Computed values

MACE-MPA-0 (machine-learned potential) predicts that yttrium niobate (YNbO₄) [Pmc2₁] has a V/N of 12.8 Å³ per atom. Experiment gives YNbO4 (C2/c) a volume of 12.36 Å³/atom (diffraction).